β-Ge3N4 / DFT-LDA / mean atomic volume 12.5 Å3/atom
PdSn4 (space group Ccce) / vdW-DF-C09 / mean atomic volume 24.4 Å3/atom; vs experiment: volume 23.55 Å³/atom (diffraction)
HgMg3S2Se2 (space group P3m1), ε_biax = -2% in the (11-20) plane / DFT-LDA / mean atomic volume 24.5 Å3/atom
WMo3S8 (space group Pmm2), ε_biax = +1% in the (010) plane / GFN1-xTB (tight binding) (remark: doubtful: it relaxed to a cell whose proportions differ from the given one's by over 8%) / mean atomic volume 17.9 Å3/atom
Cr3Pt (space group P63/mmc) / PET-OMat-S (machine-learned potential) / mean atomic volume 12.8 Å3/atom; vs experiment: Cr3Pt (Pm-3n): volume 13.08 Å³/atom (diffraction)
GaAl3N4 (space group P3m1), +1.6% uniaxial deformation along [0001] / LAK / mean atomic volume 10.9 Å3/atom
Sn4Si4C5Ge3 (space group P3m1), at 1.5 GPa / r2SCAN+rVV10 / mean atomic volume 16.8 Å3/atom
rock salt ZrC / r²SCAN / mean atomic volume 13.1 Å3/atom; vs experiment: volume 12.98 Å³/atom (298 K, diffraction)